Compound; Space group; System; experiment; Theory; Result
Ta5Ru; C2/m, #12; -; -; r²SCAN; mean atomic volume 17 A^3/atom
TlRbLi2TeSe; P4mm, #99; 1/1 superlattice; -; GGA-PBEsol; calculated electronic band gap 1.3 eV
cubic antiperovskite Ca3GeO; -; -; Ca3GeO (Imma): band gap = 0.8 eV (powder, diffuse reflectance); GGA-PBEsol; calculated electronic band gap 0.0 eV
LaNbVSi2C; P4/mmm, #123; 2/2 superlattice; -; r²SCAN; average DOS within approximately ±0.4 eV of the Fermi level 0.550 states/eV per atom
ScSeF; P4/nmm; -; -; GGA-PBEsol; calculated electronic band gap 0.4 eV
BiSbNb2O8; Cm; 2 + 2 superlattice; -; MS0; 50th-percentile optical transition energy 5.942 eV
CaLaCu2Si2Ge2; Amm2, #38; 1/1 superlattice; -; HISS; average DOS within approximately ±0.4 eV of the Fermi level 0.222 states/eV per atom
AlSb; P63/mmc; -; AlSb (sphalerite, F-43m): bulk modulus = 59.3 GPa (300 K, from elastic constants, ultrasonic wave propagation); GGA-PBEsol; bulk modulus B 67 GPa